Calculated properties

Gd-Y-Ni compound GdYNi10 (Pmmm, orthorhombic) / PBE+U / average volume per atom 13.6 Å³ per atom
SiSn (Pmma, orthorhombic), under biaxial strain of -0.75% in the (001) plane / DFT (PBE) / calculated bandgap energy 0.00 eV
Sn2SbIn (Fm-3m, cubic) / DFT (PBEsol) (remark: doubtful: it includes the strain energy of another functional's geometry) / heat of formation 0.09 eV per atom
α-CsPbBr3 / revPBE+D3(BJ) / Hill-averaged shear modulus G_H 9.61 GPa / VRH-averaged elastic modulus E 24.87 GPa / C11 48.96 GPa / C12 5.65 GPa / C44 5.18 GPa; vs experiment: C44 2.45 GPa (at 420 K, by inelastic neutron scattering, on a single crystal); CsPbBr3 (Pnma): Young's modulus 15.8 GPa
scandium aluminum nitride Sc3Al2N5 (R-3m, rhombohedral) / DFT (PBE) / average volume per atom 10.3 Å³ per atom
strontium hafnium titanium oxide Sr2HfTiO6 (P4mm, tetragonal) / SevenNet-l3i5 (machine-learned potential) / average volume per atom 13.3 Å³ per atom
tantalum vanadium hydride TaVH (Cm, monoclinic) / DFT (PBE) / heat of formation -0.12 eV per atom
SrHfMn2Ga10 (Pmmm), +2.4% biaxial strain in the (001) plane / DFT (r2SCAN) / electronic density of states near the Fermi level (within about 0.4 eV) 0.580 states/eV per atom
cubic perovskite BaRuO3 (Pm-3m) / DFT (r2SCAN) (remark: doubtful) / maximum spin magnetic moment on a single atom 1.299 μ_B
Co2PCl (R3m, rhombohedral), under 4 GPa pressure / rev-vdW-DF2 / average volume per atom 15.3 Å³ per atom
ZnTiCTe (R3m) / DFT (PBE) (remark: doubtful) / electronic density of states near the Fermi level (within about 0.2 eV) 0.125 states/eV per atom
strontium zirconium titanium oxide Sr2ZrTiO6 (Pmm2, orthorhombic) / mBJ / calculated direct band gap 3.505 eV
Sn2SSe3 (P-3m1), on the lattice of Mo2SSe3 / hybrid DFT (HSE06) / calculated bandgap energy 0.00 eV
Si8GeCSn6 (Cm), +2.4% uniaxial strain along [001] / DFT (PBE) / lattice parameter along the a axis 14.23 Å / b-axis lattice constant 8.203 Å / c lattice constant 8.229 Å / ρ 4.317 g/cm^3 / mean nearest-neighbour distance 2.375 Å / shortest C–neighbor distance in the first coordination shell 2.016 Å
Na-Cd compound NaCd13 (Fm-3c, cubic) / PET-OMat-S (machine-learned potential) / frequency of the lowest Γ-point optical mode (negative values denote imaginary frequencies) -54.95 1/cm
hafnium zirconium oxide HfZrO4 (P21/c, monoclinic) / MACE-MPA-0 (machine-learned potential) / average volume per atom 13.0 Å³ per atom
hafnium palladium silicide HfPdSi4 (Amm2, orthorhombic), under 4 GPa pressure / DFT (PBE) / average volume per atom 15.1 Å³ per atom
indium aluminum gallium sulfide In6AlGaS8 (Amm2, orthorhombic), under biaxial strain of -1.2% in the (010) plane / DFT (r2SCAN) / largest Ga–ligand distance in the first coordination shell 2.296 Å / lattice strain perpendicular to the (010) planes 1.430 %
CuSiO3 (Pmn21, orthorhombic), under 1 GPa pressure / r2SCAN+D4 / calculated bandgap energy 0.00 eV; vs experiment: CuSiO3 (dehydrated dioptase, R-3) at ambient pressure: band gap 3.52 eV (powder, 300 K, UV-VIS reflectance)
cadmium sulfide CdS (P-6m2, hexagonal) / DFT (LDA) (remark: doubtful) / electronic density of states near the Fermi level (within about 0.4 eV) 0.238 states/eV per atom
In4Te2SeS (P3m1, trigonal), under biaxial strain of -2% in the (0001) plane / PBE+D3(BJ) / frequency of the lowest Γ-point optical mode (negative values denote imaginary frequencies) 17.34 1/cm
rock-salt MgSe (Fm-3m, cubic) / DFT (PBEsol) / total (electronic + ionic) dielectric constant 17.2
sodium tantalum niobium oxide Na2TaNbO6 (R-3, rhombohedral) / HSE06@PBE / calculated bandgap energy 4.22 eV
Fe-Co-Ni compound Fe5Co3Ni2 (Cmmm, orthorhombic), under biaxial strain of +2% in the (001) plane / EAM (force field) / strain energy E_s 1.494 meV per atom / average in-plane stress (tensile positive) 0.658 GPa